- Ca3BPO3 (space group P63/mmc), point defect P_i[0], simulation box of 48 atoms: PBEsol theoretical widest gap near the Fermi level 1.473 eV, theoretical gap between filled and empty levels 0.000 eV
- B3N2P (space group C222): DD-r²SCANH theoretical widest gap near the Fermi level 2.687 eV, theoretical gap between filled and empty levels 2.687 eV
- K2NiF4-type dicalcium silicate (space group I4/mmm), point defect Pd_Ca, 10% Pd substitution: HSE06 theoretical widest gap near the Fermi level 2.925 eV, theoretical gap between filled and empty levels 2.650 eV, net spin moment of the cell 2 μB, largest spin moment on one atom 1.384 μB
- RbKCaH4 (space group I4mm): DSH theoretical widest gap near the Fermi level 6.133 eV, theoretical gap between filled and empty levels 6.133 eV
- Cd3Zn3S2Se4 (space group Pm), point defect Cl_S (next to 2 Cd and 2 Zn), substituted fraction x = 1/4: LDA theoretical widest gap near the Fermi level 0.305 eV, theoretical gap between filled and empty levels 0.000 eV
- pyrite-type SnO2 (space group Pa-3), W substituting for Sn, 1 in 8: optB88-vdW (remark: doubtful: the moment doesn't fit the electron count, so bands are partly filled on this k-mesh) theoretical widest gap near the Fermi level 0.393 eV, theoretical gap between filled and empty levels 0.000 eV; vs measured: SnO2 (P42/mnm): band gap = 3.5 eV (n-type electrode)
- Sn2TiO4 (space group P42/mbc), Li substituting for Sn, 1 in 8: HSE06 theoretical widest gap near the Fermi level 1.470 eV, theoretical gap between filled and empty levels 0.000 eV; vs measured: Sn2TiO4 (P42/mbc): optical gap = 1.5 eV (roughly, the onset of the photovoltage, at an unstated temperature, by surface photovoltage spectroscopy, on a powder)
- Al6P2As3Sb (space group P3m1), point defect V_Al[0] (site 5 of 6), simulation box of 48 atoms: RS-DDH (remark: doubtful: the moment doesn't fit the electron count, so bands are partly filled on this k-mesh) theoretical widest gap near the Fermi level 0.617 eV, theoretical gap between filled and empty levels 0.000 eV, net spin moment of the cell 2 μB, largest spin moment on one atom 0.295 μB